Calculated properties

compound & space group & case & method & result & measured \\
\hline
Cs2AgBiCl6 double perovskite & Fm-3m & - & MACE-MPA-0 (machine-learned potential) & mean atomic volume 33 Å³/atom & volume = 31.43 Å³/atom (293 K, diffraction) \\
SnGe4C & P21 & - & DFT (r2SCAN) & formation energy 0.3 eV per atom & - \\
NbMo3S4Se4 & Pm & - & PBE+D3(BJ) & theoretical density 6.093 g cm⁻³; average nearest-neighbor distance ⟨d_NN⟩ 2.449 Å; unit cell dimension a 5.636 Å; length of lattice vector b 3.253 Å; cell parameter along the c axis 12.26 Å; conventional unit-cell parameter β 90.03 ° & - \\
HfZrN2 & P4/mmm & +3% biaxial strain in the (001) plane & DFT-PBEsol & strain perpendicular to the (001) plane -1.026 % & - \\